Computed values

At the r2SCAN+rVV10 level, CaMg2Bi2 (P-3m1) shows a shear modulus of 26.8 GPa, a Young's modulus of 65.8 GPa, a Poisson ratio of 0.23, a density of 5.66 g/cm³, a hydrostatic bulk modulus of 39.9 GPa and a universal anisotropy index of 0.10. In experiments on it, the density is 5.8 g/cm³ (Al2CaSi2 type, direct density measurement) and the bulk modulus is 37 GPa (synchrotron XRD in a diamond anvil cell).

At the r2SCAN+rVV10 level, K2Cu2PdCl6 (C2/m) shows a mean electron effective mass of 2.40 m_e.

At the r2SCAN+rVV10 level, BaBr₆Rb₂Sr (P2₁/c) shows a quadrupole coupling size (Ba) of 8.15 MHz, a highest NQR line (Ba) of 4.55 MHz, a field gradient Vzz (Sr) of 0.89 ×10²¹ V/m², a field gradient's asymmetry (Sr) of 0.43, a quadrupole coupling size (Sr) of 6.53 MHz and a highest NQR line (Sr) of 1.07 MHz.

At the r²SCAN level, Hf₆PtZn₅ (Immm) shows a calculated band gap of 0.00 eV.

At the r2SCAN+rVV10 shifted to the HSE06 gap level, C₁₄H₁₉ClO (P2₁/m) shows an onset of direct absorption at 1 per μm of 4.41 eV, a calculated onset above band gap of 0.26 eV, an onset of direct absorption at 10 per μm of 4.46 eV, a direct absorption at 589 nm of 0.00 per μm and an efficiency of an ideal solar cell 0.5 μm thick by direct absorption of 0.0 %.

At the r²SCAN level, Au₂SbY (I4/mmm) shows a states at the Fermi level per eV per atom of its element (Y 4d) of 0.47, a states at the Fermi level per eV per atom of its element (Au 5d) of 0.063, a states at the Fermi level per eV per atom of its element (Sb 5s) of 0.049 and a states at the Fermi level per eV per atom of its element (Sb 5p) of 0.30.

At the r2SCAN+rVV10 level, CsLi2SeBr (I4mm) shows a volume of 26.7 Å³/atom.

According to r²SCAN, Y2CH2 (P-3m1) has a colour CIELAB (L*) of 62, a colour CIELAB (a*) of 3, a colour CIELAB (b*) of 10 and a colour CIELAB (C*) of 11.

At the r2SCAN+rVV10 level, Hg3BeSe4 (I-42m) shows a hole mass (in the ab plane) of 0.59 m_e and a hole mass (along c) of 0.55 m_e.

According to r²SCAN, Au₄Ga₂Sn₅ (C2/m) has a formation energy of -0.07 eV/atom.

At the r²SCAN level, Ag5BiSe4 (Immm) shows a nearest neighbours (Ag–Se) of 2.68 Å and a nearest neighbours (Bi–Se) of 2.96 Å.

At the HSE06 level, Ba₃LaO₁₂ReWZn (R3m) shows a calculated band gap of 3.59 eV.

At the r²SCAN level, B₄MgW (Immm) shows an interband ε2 (3 eV) of 7.8 and an interband ε2 (5 eV) of 9.2.

At the r²SCAN level, Cu₃Ni₂Pt₂ (C2/m) shows a states at Fermi level with spin-orbit coupling of 0.71 per eV per atom and a cohesive energy with spin-orbit coupling of 4.53 eV/atom.

At the r2SCAN+U level, Mg₁₄O₁₆TiV (P4/mmm) shows a formation energy of -2.93 eV/atom.

According to r²SCAN, Pd₃Sc₂Si₂ (Pbam) has a formation energy of -0.98 eV/atom.

At the r²SCAN level, C₂InNb₄O (P-6m2) shows a mean Bader charge (Nb) of 1.44 e, a mean Bader charge (In) of -0.56 e, a mean Bader charge (C) of -1.92 e and a mean Bader charge (O) of -1.39 e.

At the r²SCAN level, In₂MnSc₆ (P-62m) shows a mean Bader charge (Sc) of 1.25 e, a mean Bader charge (Mn) of -2.99 e and a mean Bader charge (In) of -2.25 e.

At the r²SCAN level, Al₃MgZr₂ (R-3m) shows a states at the Fermi level of 0.46 per eV per atom.

At the r²SCAN level, HoOs2Si2 (I4/mmm) shows a states at Fermi level with spin-orbit coupling of 0.52 per eV per atom.

At the r2SCAN+rVV10 level, As₂KNaPb₂ (P3m1) shows an electrons per atom (filled shells, K 3p) of 6.0, a band centre from the valence band top (filled shells, K 3p) of -15.02 eV, an electrons per atom (filled shells, Pb 6s) of 1.7, a band centre from the valence band top (filled shells, Pb 6s) of -8.37 eV, an electrons per atom (filled shells, Pb 6p) of 2.3 and an electrons per atom (filled shells, As 4s) of 1.7.

At the r2SCAN+rVV10 shifted to the HSE06 gap level, C₁₅H₂₀N₄ (C2/m) shows a refractive index at long wavelengths of 1.72, an electronic permittivity of 2.95, a refractive index at 589 nm of 1.74, a birefringence at long wavelengths of 0.059, a birefringence at 589 nm of 0.059 and a Abbe number of 45.

At the r2SCAN+U level, CoO₆Pb₂Te (R-3) shows a net magnetic moment of 0.00 μB/atom.

At the r²SCAN level, ScTi2Mn9 (R-3m) shows a mean Bader charge (Sc) of 1.56 e, a mean Bader charge (Ti) of 1.17 e and a mean Bader charge (Mn) of -0.43 e.

At the r²SCAN level, Ca₂Cu₄Ga₃In (P-4m2) shows a colour CIELAB (L*) of 88, a colour CIELAB (a*) of -3, a colour CIELAB (b*) of 6 and a colour CIELAB (C*) of 6.

At the HSE06 level, Hf₂LiN₄Y (Cmcm) shows a calculated band gap of 1.03 eV.

At the r²SCAN level, Ag₇Ga₂MgSn₂ (Cmmm) shows a field gradient Vzz (Mg) of 0.14 ×10²¹ V/m², a field gradient's asymmetry (Mg) of 0.26, a quadrupole coupling size (Mg) of 0.677 MHz, a highest NQR line (Mg) of 0.200 MHz, a field gradient Vzz (Ga) of 0.42 ×10²¹ V/m² and a field gradient's asymmetry (Ga) of 0.19.

According to r²SCAN, Al₆TaW (P4/mmm) has a unscreened plasma energy of free electrons of 3.44 eV, a least unscreened plasma energy over polarisations of 3.27 eV, a lowest plasmon of 18.38 eV, a sunlight absorbed by an opaque piece of 50 %, a daylight through a 10 nm film of 18 % and a width of hyperbolic range of 0.00 eV.

According to r²SCAN, Ni5Ge2 (C2/c) has a mean Bader charge (Ni) of -0.06 e and a mean Bader charge (Ge) of 0.16 e.

According to r²SCAN, YbCN₃H₃ (P6₃/m) has a reflectance (450 nm) of 9 %, a reflectance (550 nm) of 7 %, a reflectance (633 nm) of 18 % and a reflectance (650 nm) of 19 %.

At the r²SCAN level, Ba₂O₈OsU (P-1) shows a formation energy of -2.61 eV/atom.

At the r2SCAN+SOC level, BiLa₃O₃ (C2/m) shows a valence spin splitting of 0.00 meV, a valence spin splitting coefficient α of 0.00 eV Å, a conduction spin splitting of 0.00 meV and a conduction spin splitting coefficient α of 0.00 eV Å.